Q: What does r²SCAN give for Tb$_3$V (space group Pnma)?
A: The formation energy is 0.1 eV per atom.

Task: estimate the r²SCAN result for InAl3O6 (space group Pna21).
Answer: formation energy -2.9 eV per atom

Q: What does r²SCAN+U give for Ac2CuFeO6 (space group R-3)?
A: The calculated least direct gap is 0.95 eV.

Q: What does DFT (r²SCAN) give for Mg$_5$Ni$_2$O$_8$ (space group Immm) (start: r²SCAN)?
A: The band gap of the r2SCAN run from which G0W0 starts is 0.88 eV.

Q: What does r²SCAN+rVV10 give for CrSn3P4 (space group P3)?
A: The formation energy is 0.0 eV per atom.

Task: estimate the r²SCAN+rVV10 result for Zr$_2$AlSb$_2$ (space group Imm2).
Answer: net magnetic moment 0.0 μB per atom

Q: What does r²SCAN give for MnMoN (space group Pmn2$_1$)?
A: The shear modulus is 114 GPa and the Young's modulus is 287 GPa.

Q: What does r²SCAN+rVV10 give for CdGaAsO (space group R3)?
A: The density is 5.98 g/cm³, the energy above competing phases is 55 meV/atom and the cohesive energy is 3.54 eV/atom.

Task: estimate the r²SCAN result for P2ON2F2 (space group Fdd2).
Answer: formation energy -1.6 eV per atom

Task: estimate the HSE06 result for B$_3$P$_3$N$_8$ (space group Cc).
Answer: net magnetic moment 0.0 μB per atom

Task: estimate the r²SCAN+rVV10 result for Co$_2$BPSe$_6$ (space group R3).
Answer: net magnetic moment 0.0 μB per atom

Q: What does r²SCAN+rVV10 give for a (100)-oriented pyrite-type CoTe$_2$ surface?
A: The work function is 4.6 eV.

Task: estimate the HSE06+D3 result for Sc$_2$Sn$_3$Sb$_2$S$_{12}$ (space group C2/m).
Answer: volume 24 Å³ per atom

Q: What does PBEsol give for Co$_3$Cu$_5$ (space group P4/mmm)?
A: The shear modulus is 73 GPa and the Young's modulus is 193 GPa.

Q: What does r²SCAN give for La$_2$CoSn$_4$ (space group Amm2)?
A: The largest atomic moment is 1.32 μB, the magnetisation is 0.00 T, the size of the spin polarisation at Fermi level is 0.00 % and the lead of parallel spins over the best other order is -23 meV per magnetic atom.

Q: What does r²SCAN+U give for Fe$_3$O$_5$ (space group P2$_1$/c)?
A: The net magnetic moment is 0.0 μB per atom.

Q: What does r²SCAN give for CaGd$_2$O$_4$ (space group Fd-3m)?
A: The largest atomic moment is 6.86 μB, the magnetisation is 0.00 T and the lead of parallel spins over the best other order is -4 meV per magnetic atom.

Task: estimate the r²SCAN result for VCoRhSn (space group F-43m).
Answer: calculated band gap 0.0 eV

Q: What does r²SCAN+rVV10 give for MgSi$_2$Se$_5$ (space group C222$_1$)?
A: The formation energy is -0.7 eV per atom.

Q: What does r²SCAN give for MnSi$_2$ (space group Cmcm)?
A: The density is 5.20 g/cm³, the cohesive energy is 4.18 eV/atom and the states at Fermi level is 0.336 per eV per atom.
As measured, MnSi2 (tetragonal) has a density of 5.24 g/cm³.

Task: estimate the r²SCAN result for MnHfTi$_3$N$_4$ (space group P4/nmm).
Answer: density 7.62 g/cm³, cohesive energy 6.43 eV/atom and states at Fermi level 0.398 per eV per atom

Q: What does HSE06 give for Pd$_2$SnF$_{12}$ (space group R-3)?
A: The calculated least direct gap is 3.57 eV.

Task: estimate the r²SCAN+rVV10 result for Cu$_4$O$_3$ (space group I4$_1$/amd).
Answer: largest atomic moment 0.58 μB, magnetisation 0.00 T and lead of parallel spins over the best other order -30.7 meV per magnetic atom
As measured, it has an ordered moment of 0.46 μB (single crystal, for Cu, single-crystal neutron diffraction).

Task: estimate the r²SCAN result for MgHfVN$_3$ (space group P2$_1$/m).
Answer: shear modulus 166 GPa and Young's modulus 398 GPa

Task: estimate the r²SCAN result for Zn2AsN3 (space group Cmc21).
Answer: net magnetic moment 0.0 μB per atom

Task: estimate the r²SCAN result for Nb$_3$NiSi$_2$ (space group Pnma).
Answer: calculated band gap 0.0 eV

Q: What does r²SCAN give for WRu$_{27}$Si$_{26}$ (space group Pm-3m)?
A: The bulk modulus is 281 GPa.

Task: estimate the r²SCAN result for RbN (space group P2$_1$/m).
Answer: volume 38 Å³ per atom

Task: estimate the r²SCAN result for Lu$_2$MgSnO$_6$ (space group P2$_1$/c).
Answer: shear modulus 81 GPa and Young's modulus 208 GPa

Q: What does r²SCAN+rVV10 give for Bi$_2$PdHfO$_6$ (space group Pmna)?
A: The density is 9.83 g/cm³ and the cohesive energy is 5.20 eV/atom.

Q: What does derived from the RPA on the spins' coupling (on r²SCAN+U's orbitals) give for inverse spinel MnFe$_2$O$_4$ (space group P4$_1$22)?
A: The absolute difference in energy between parallel spins and the best other order by the RPA is 256 meV per magnetic atom.

Task: estimate the derived from the RPA on formation and cohesion (on r²SCAN's orbitals) result for Al$_2$AsP (space group P-4m2).
Answer: heat of formation per weight by the RPA 1.763 kJ/g